Calculated properties

[vdW-DF2] K2SCl4 (I4/mmm, tetragonal): bulk elastic modulus = 16 GPa
[PET-OMat-S (machine-learned potential)] TaWCu2 (Pm, monoclinic): bulk elastic modulus = 199 GPa
[DFT-PBEsol] ScHfRhZn (P4mm, tetragonal): bulk elastic modulus = 121 GPa
[DFT-HSE06] Sc3CoAl3Ge2 (P-62m, hexagonal): bulk elastic modulus = 110 GPa
[MACE-MPA-0 (machine-learned potential)] Sc2HfS4 (Cmmm, orthorhombic): bulk elastic modulus = 74 GPa
[DFT-r2SCAN] La2BiSb2 (Immm, orthorhombic): bulk elastic modulus = 56 GPa
[MACE-MPA-0 (machine-learned potential)] ordered K0.5Li0.5AlSi (P4mm, tetragonal): bulk elastic modulus = 23 GPa
[optB88-vdW] LaHBr2 (R3m, rhombohedral): bulk elastic modulus = 28 GPa
[DFT-PBEsol] BaMgTe2 (R-3m): bulk elastic modulus = 40 GPa
[DFT-r2SCAN] Gd3RbTl2S6 (C2/m, monoclinic): bulk elastic modulus = 47 GPa
[DFT-PBEsol] Pt2CuZn (I4/mmm, tetragonal): bulk elastic modulus = 214 GPa
[PET-OMat-S (machine-learned potential)] NbCo2B4 (Immm, orthorhombic): bulk elastic modulus = 285 GPa
[SevenNet-l3i5 (machine-learned potential)] Na2SnZrSeS3 (Pm, monoclinic): bulk elastic modulus = 31 GPa
[PET-MAD-S 1.6 (machine-learned potential)] ordered HgSn0.5Ge0.5As0.5P1.5 (P1, triclinic): bulk elastic modulus = 65 GPa
[DFT (LDA)] MnAl5 (P-62m, hexagonal): bulk elastic modulus = 126 GPa
[PET-MAD-S 1.6 (machine-learned potential)] Rb4ZnSb2 (R-3m, rhombohedral): bulk elastic modulus = 11 GPa
[PET-OMat-S (machine-learned potential)] InGa2AlSb4 (Amm2): bulk elastic modulus = 43 GPa
[DFT-PBEsol] CsAuCdTe2 (Cmme, orthorhombic): bulk elastic modulus = 17 GPa
[DFT-PBEsol] tribarium tungstate (R-3, rhombohedral): bulk elastic modulus = 89 GPa
[DFT-PBEsol] LuGe2TaO8 (I-4, tetragonal): bulk elastic modulus = 219 GPa
[DFT-PBEsol] NbPd6Sn (P4/mmm, tetragonal): bulk elastic modulus = 197 GPa
[MACE-MPA-0 (machine-learned potential)] ordered MgAl0.5Ga0.5AsO (Pc, monoclinic): bulk elastic modulus = 72 GPa
[PET-MAD-S 1.6 (machine-learned potential)] ordered HgS0.2Se0.6Te0.2 (R3m, rhombohedral): bulk elastic modulus = 45 GPa
[DFT-PBEsol] LiHg2AlSe4 (I-4, tetragonal): bulk elastic modulus = 44 GPa
[PET-MAD-S 1.6 (machine-learned potential)] Sr3SbBr3 (Pm-3m, cubic): bulk elastic modulus = 29 GPa
[DFT-r2SCAN] Hf2NbIrO8 (Cmm2, orthorhombic): bulk elastic modulus = 244 GPa
[DFT-HSE06] TiNbC2 (R3m): bulk elastic modulus = 284 GPa
[PET-OMAD-S (machine-learned potential)] marcasite-type iron diselenide, at 4 GPa: bulk elastic modulus = 142 GPa; vs measured: FeSe2 (marcasite-type orthorhombic, Pnnm) at ambient pressure: bulk modulus = 114.1 GPa (single crystal, 300 K, single-crystal X-ray microdiffraction in diamond anvil cell)
[DFT-HSE06] ordered La2Al2Se0.5S0.5 (C2/m, monoclinic): bulk elastic modulus = 68 GPa
[DFT-PBEsol] ordered Sn0.5Ge0.25Si0.25O2 (Imm2, orthorhombic): bulk elastic modulus = 208 GPa
[PET-OMAD-S (machine-learned potential)] Cd5MgS4Se2 (P-3m1, trigonal): bulk elastic modulus = 74 GPa
[PET-OMAD-S (machine-learned potential)] gudmundite (FeSbS): bulk elastic modulus = 132 GPa